{"formula": "zinc-blende AlAs", "sg": "F-43m", "case": "+2% biaxial strain in the (111) plane", "xc": "DFT-PBE", "length of lattice vector a [Å]": 5.788, "theoretical density [g/cc]": 3.492, "mean nearest-neighbour (NN) spacing [Å]": 2.484, "min. Al–1NN distance [Å]": 2.484, "longest center-to-vertex distance in the Al coordination polyhedron [Å]": 2.514, "(111) out-of-plane strain [%]": -0.933, "measured": "unstrained AlAs (F-43m): a = 5.662 Å; unstrained AlAs (zincblende, F-43m): density 3.7 g/cm³ (298 K)"}
{"formula": "tetragonal KNaMgF4", "sg": "I4mm", "case": "(001) in-plane biaxial strain of -1.2%", "xc": "DFT-PBEsol", "length of lattice vector a [Å]": 3.875, "length of lattice vector c [Å]": 12.60, "theoretical density [g/cc]": 2.849, "mean nearest-neighbour (NN) spacing [Å]": 2.099, "min. K–1NN distance [Å]": 2.442, "longest center-to-vertex distance in the K coordination polyhedron [Å]": 2.745}
{"formula": "MgZn2O3", "sg": "I-4m2", "case": "+1.2% biaxial strain in the (001) plane", "xc": "DFT-PBEsol", "length of lattice vector a [Å]": 3.277, "length of lattice vector c [Å]": 13.25, "theoretical density [g/cc]": 4.741, "mean nearest-neighbour (NN) spacing [Å]": 1.974, "min. Zn–1NN distance [Å]": 1.976, "longest center-to-vertex distance in the Zn coordination polyhedron [Å]": 1.979}
{"formula": "tetragonal barium iron tantalate", "sg": "P4/mmm", "case": "external pressure of 6 GPa", "xc": "DFT-PBEsol", "length of lattice vector a [Å]": 3.947, "length of lattice vector c [Å]": 8.078, "theoretical density [g/cc]": 8.014, "mean nearest-neighbour (NN) spacing [Å]": 2.113, "min. Ta–1NN distance [Å]": 1.957, "longest center-to-vertex distance in the Ta coordination polyhedron [Å]": 1.974}
{"formula": "trigonal Nb3CN2", "sg": "P-3m1", "case": "(0001) in-plane biaxial strain of +2.4%", "xc": "DFT-PBEsol", "length of lattice vector a [Å]": 3.182, "length of lattice vector c [Å]": 7.469, "theoretical density [g/cc]": 8.082, "mean nearest-neighbour (NN) spacing [Å]": 2.208, "min. C–1NN distance [Å]": 2.211, "longest center-to-vertex distance in the C coordination polyhedron [Å]": 2.211}
{"formula": "orthorhombic TiMo", "sg": "Cmmm", "case": "uniaxial strain ε = +1% along [001]", "xc": "DFT (LDA)", "length of lattice vector a [Å]": 3.096, "cell length b [Å]": 4.579, "length of lattice vector c [Å]": 4.245, "theoretical density [g/cc]": 7.936, "mean nearest-neighbour (NN) spacing [Å]": 2.627, "min. Ti–1NN distance [Å]": 2.627}
{"formula": "tetragonal dihafnium nitride", "sg": "P4_2/mnm", "case": "(001) in-plane biaxial strain of +2%", "xc": "DFT-PBEsol", "length of lattice vector a [Å]": 5.393, "length of lattice vector c [Å]": 3.190, "theoretical density [g/cc]": 13.28, "mean nearest-neighbour (NN) spacing [Å]": 2.225, "min. Hf–1NN distance [Å]": 2.225, "longest center-to-vertex distance in the Hf coordination polyhedron [Å]": 2.262}
{"formula": "Ru3MnO8", "sg": "C2/m", "case": "-1.5% biaxial strain in the (001) plane", "xc": "DFT-PBE", "length of lattice vector a [Å]": 8.889, "cell length b [Å]": 6.006, "length of lattice vector c [Å]": 4.610, "theoretical density [g/cc]": 6.561, "mean nearest-neighbour (NN) spacing [Å]": 1.924, "min. O–1NN distance [Å]": 1.911}
{"formula": "double perovskite Ca2NiWO6", "xc": "PBE+U", "length of lattice vector a [Å]": 5.449, "cell length b [Å]": 5.624, "length of lattice vector c [Å]": 9.463, "β (conventional cell) [degrees]": 124.7, "measured": "a = 5.403 Å (295 K, neutron powder diffraction, on the paper's own axes)"}
{"formula": "cubic V2MoRu", "sg": "Fm-3m", "case": "external pressure of 6 GPa", "xc": "DFT-r2SCAN", "length of lattice vector a [Å]": 6.001, "theoretical density [g/cc]": 9.187, "mean nearest-neighbour (NN) spacing [Å]": 2.599, "min. Ru–1NN distance [Å]": 2.599, "longest center-to-vertex distance in the Ru coordination polyhedron [Å]": 2.599, "relative volume change [%]": -2.200}
{"formula": "tetragonal Cu10Hg2Sb4S13", "sg": "I-42m", "case": "(001) in-plane biaxial strain of -2%", "xc": "DFT-PBEsol", "length of lattice vector a [Å]": 10.08, "length of lattice vector c [Å]": 10.95, "theoretical density [g/cc]": 5.796, "mean nearest-neighbour (NN) spacing [Å]": 2.287, "min. Cu–1NN distance [Å]": 2.213, "longest center-to-vertex distance in the Cu coordination polyhedron [Å]": 2.279}
{"formula": "trigonal lanthanum yttrium oxide", "sg": "P3m1", "xc": "DFT-r2SCAN", "length of lattice vector a [Å]": 3.801, "length of lattice vector c [Å]": 5.990, "theoretical density [g/cc]": 6.111, "mean nearest-neighbour (NN) spacing [Å]": 2.329, "min. Y–1NN distance [Å]": 2.229, "longest center-to-vertex distance in the Y coordination polyhedron [Å]": 2.240}
{"formula": "tetragonal Fe2PtNi9", "sg": "P4/mmm", "xc": "DFT-PBE", "length of lattice vector a [Å]": 3.588, "length of lattice vector c [Å]": 10.70, "theoretical density [g/cc]": 10.07, "mean nearest-neighbour (NN) spacing [Å]": 2.493}
{"formula": "HfZrSe2Te2", "case": "2D sheet", "xc": "DFT-PBEsol", "length of lattice vector a [Å]": 3.799, "cell length b [Å]": 6.593, "mean nearest-neighbour (NN) spacing [Å]": 2.720, "vertical height h between the lowest and highest atoms [Å]": 3.370, "min. Te–1NN distance [Å]": 2.880, "longest center-to-vertex distance in the Te coordination polyhedron [Å]": 2.898}
{"formula": "tetragonal BaNi2PAs", "sg": "I4mm", "case": "(001) in-plane biaxial strain of +0.5%", "xc": "DFT-PBEsol", "length of lattice vector a [Å]": 3.981, "length of lattice vector c [Å]": 11.81, "theoretical density [g/cc]": 6.400, "mean nearest-neighbour (NN) spacing [Å]": 2.476, "min. Ni–1NN distance [Å]": 2.227, "longest center-to-vertex distance in the Ni coordination polyhedron [Å]": 2.335}
{"formula": "orthorhombic Ag3CuIn8", "sg": "C222", "xc": "DFT-r2SCAN", "length of lattice vector a [Å]": 5.584, "cell length b [Å]": 9.530, "length of lattice vector c [Å]": 9.786, "theoretical density [g/cc]": 8.327, "mean nearest-neighbour (NN) spacing [Å]": 2.860, "min. Cu–1NN distance [Å]": 2.792}
{"formula": "rhombohedral InGaO3", "sg": "R-3", "case": "uniaxial strain ε = -0.5% along [1-100]", "xc": "DFT-PBEsol", "length of lattice vector a [Å]": 5.225, "length of lattice vector c [Å]": 14.13, "theoretical density [g/cc]": 6.907, "mean nearest-neighbour (NN) spacing [Å]": 1.986, "min. In–1NN distance [Å]": 2.107, "longest center-to-vertex distance in the In coordination polyhedron [Å]": 2.280}
{"formula": "SnWO5", "sg": "Pmc21", "xc": "DFT-PBEsol", "length of lattice vector a [Å]": 3.760, "cell length b [Å]": 7.682, "length of lattice vector c [Å]": 6.389, "theoretical density [g/cc]": 6.885, "mean nearest-neighbour (NN) spacing [Å]": 1.916}
{"formula": "Y5Cr2B7", "sg": "Cmmm", "xc": "DFT-PBE", "length of lattice vector a [Å]": 8.264, "cell length b [Å]": 14.52, "length of lattice vector c [Å]": 3.679}
{"formula": "orthorhombic Tl2ClI", "sg": "Amm2", "case": "(001) in-plane biaxial strain of -2.4%", "xc": "rev-vdW-DF2", "length of lattice vector a [Å]": 4.901, "cell length b [Å]": 4.417, "length of lattice vector c [Å]": 12.63, "theoretical density [g/cc]": 6.936, "mean nearest-neighbour (NN) spacing [Å]": 3.156, "min. I–1NN distance [Å]": 3.263}
{"formula": "monoclinic W2Mo2S3Te5", "sg": "Pm", "xc": "r2SCAN+D3(BJ)", "length of lattice vector a [Å]": 5.835, "cell length b [Å]": 3.389, "length of lattice vector c [Å]": 13.98, "theoretical density [g/cc]": 7.779, "mean nearest-neighbour (NN) spacing [Å]": 2.533, "β (conventional cell) [degrees]": 92.05}
{"formula": "VNi2Pb", "sg": "Fm-3m", "xc": "DFT-PBE", "length of lattice vector a [Å]": 6.172, "theoretical density [g/cc]": 10.61, "mean nearest-neighbour (NN) spacing [Å]": 2.673}
{"formula": "gaspéite (nickel(II) carbonate)", "case": "spin-unpolarized", "xc": "DFT-PBE", "length of lattice vector a [Å]": 4.600, "length of lattice vector c [Å]": 14.94, "theoretical density [g/cc]": 4.320, "mean nearest-neighbour (NN) spacing [Å]": 1.454, "measured": "NiCO3 (R-3c): a = 4.612, c = 14.735 Å (diffraction); NiCO3 (calcite type, R-3c): density 4.3886 g/cm³ (299 K, X-ray)"}
{"formula": "orthorhombic Ti2SiGe", "sg": "Pmmm", "xc": "DFT-PBEsol", "length of lattice vector a [Å]": 3.624, "cell length b [Å]": 3.768, "length of lattice vector c [Å]": 4.349, "theoretical density [g/cc]": 5.494, "mean nearest-neighbour (NN) spacing [Å]": 2.614}